Task: estimate the hybrid DFT (HSE06) result for PbO (lead(II) oxide) (P4/nmm).
Answer: volume per atom 22.3 A^3/atom
As measured, PbO (P4/nmm) has a volume of 19.68 Å³/atom (77 K, diffraction).

Task: estimate the vdW-DF-cx result for RbBi (Pmma).
Answer: computed band gap 0.00 eV

Task: estimate the r2SCAN+rVV10 result for ZnP3S3 (P-1).
Answer: crystal density 2.79 g/cm3, energy above the convex hull of competing phases 33 meV atom⁻¹ and E_coh 3.43 eV per atom

Q: What does DFT (r2SCAN) give for Cs3NbO4 (I-42m) (nonmagnetic calculation)?
A: The formation energy from the elements is -2.33 eV per atom.

Q: What does phonons alone in PBEsol, at 300 K give for B19 Mg0.5Cd0.5?
A: The 300 K mean free path of conduction electrons is 20.1 nm.

Task: estimate the DFT (r2SCAN) result for BaAl2F8 (C2/m).
Answer: volume per atom 13.7 A^3/atom

Task: estimate the hybrid DFT (HSE06) result for K2(ClF4)(HF2) (P4/mbm).
Answer: formation energy from the elements -1.77 eV per atom

Task: estimate the DFT (r2SCAN) result for LaAgCd (P-62m).
Answer: magnetic moment per atom 0.00 μB per atom

Q: What does DFT (r2SCAN) give for NaBaLaCl6 (P3)?
A: The crystal density is 3.60 g/cm3, the energy above the convex hull of competing phases is 1 meV atom⁻¹ and the E_coh is 4.34 eV per atom.

Q: What does r2SCAN+rVV10 give for alpha-tin monoxide?
A: The magnetic moment per atom is 0.00 μB per atom.

Task: estimate the DFT (r2SCAN) result for MoB4 (molybdenum tetraboride) (P6_3/mmc).
Answer: formation energy from the elements -0.26 eV per atom

Q: What does DFT (r2SCAN) give for Na3H(OH)2 (Imm2)?
A: The computed band gap is 4.16 eV.

Q: What does r2SCAN with independent particles and r2SCAN's gap, where absorption reaches 1 per μm give for chalcopyrite magnesium germanium phosphide?
A: The absorption onset (α = 1 μm⁻¹) is 2.40 eV.

Task: estimate the the learned potential PET-MAD, at its own relaxed structure and not DFT's result for MgIr6Zn (P-6m2).
Answer: volume after relaxation with a machine learning potential 14.30 A^3/atom, MLFF-predicted E_form after MLFF relaxation -0.084 eV per atom and ML-potential decomposition energy (negative if stable, all structures relaxed with the same potential) 108 meV atom⁻¹

Q: What does DFT (PBEsol) give for LaZn2Al2 (I4/mmm)?
A: The magnetic moment per atom is 0.00 μB per atom.

Task: estimate the r2SCAN, from the optical spectrum result for YGaAl (P-6m2).
Answer: ħω_p (Drude) 4.67 eV

Q: What does r2SCAN, from the Fermi surface give for PuNi3-type ThFe3?
A: The direction-averaged plasma frequency is 2.92 eV.

Q: What does DFT (r2SCAN) give for BaSnGe3 (I4mm)?
A: The formation energy from the elements is -0.25 eV per atom.

Task: estimate the r2SCAN with spin-orbit coupling result for CaLu2Se4 (P2/m).
Answer: r2SCAN VBM valley splitting 0.000 meV

Q: What does hybrid DFT (HSE06) give for LiAlC (F-43m)?
A: The computed direct band gap is 4.40 eV.

Q: What does r2SCAN+rVV10 give for wolframite-type zinc molybdate?
A: The formation energy from the elements is -2.03 eV per atom.
When ZnMoO4 (P-1) is measured, the formation enthalpy is -1139.7 kJ/mol, or -1.9687 eV/atom.

Task: estimate the DFT (r2SCAN) result for BaCu2Te2 (I4/mmm).
Answer: computed band gap 0.40 eV

Task: estimate the DFT (r2SCAN) result for Ti7C (P-3m1).
Answer: magnetic moment per atom 0.00 μB per atom

Task: estimate the r2SCAN+rVV10 result for Bi2BrF5 (Pm).
Answer: formation energy from the elements -2.29 eV per atom

Task: estimate the DFT (r2SCAN) result for Li2Hg2Te3 (Imm2).
Answer: computed direct band gap 0.82 eV

Task: estimate the PBEsol with the coupling to phonons result for LaMgCu (P-62m).
Answer: Sommerfeld constant γ 12.20 mJ/(mol K²)

Task: estimate the r2SCAN+rVV10 result for ZrSi (zirconium monosilicide) (Fm-3m).
Answer: volume per atom 19.6 A^3/atom
As measured, ZrSi (Cmcm) has a volume of 17.49 Å³/atom (diffraction).

Q: What does DFT (r2SCAN) give for La2Th (Immm)?
A: The formation energy from the elements is 0.05 eV per atom.

Q: What does DFT (r2SCAN) give for CuGaAl (F-43m)?
A: The r2SCAN logarithmically averaged phonon energy ħω_log is 19.7 meV and the λ⟨ω²⟩ (r2SCAN) is 184 meV².

Q: What does DFT (r2SCAN) give for MgCuGa (P4/nmm)?
A: The crystal density is 5.26 g/cm3, the E_coh is 2.95 eV per atom and the density of states at the Fermi energy is 0.375 per eV per atom.

Task: estimate the PET-MAD, harmonic (on a structure that the potential relaxed and DFT didn't) result for MoH (P63/mmc) (element: Mo).
Answer: MLIP-predicted lowest ω_opt(Γ) (< 0 if imaginary) 162 cm⁻¹, ML-potential frequency of the top Gamma-point phonon excluding the LO shift 875 cm⁻¹, lowest phonon frequency at cell-doubling wavevectors from a machine-learning potential (negative if imaginary) 104 cm⁻¹, most negative phonon frequency (MLIP, 0 if no imaginary modes) 0 cm⁻¹, highest phonon frequency from a machine-learned interatomic potential 911 cm⁻¹ and ⟨ωph⟩ (ML potential) 470 cm⁻¹

Task: estimate the HSE06+D3 result for In7Zr2Se6Cl9 (P-6).
Answer: computed band gap 2.34 eV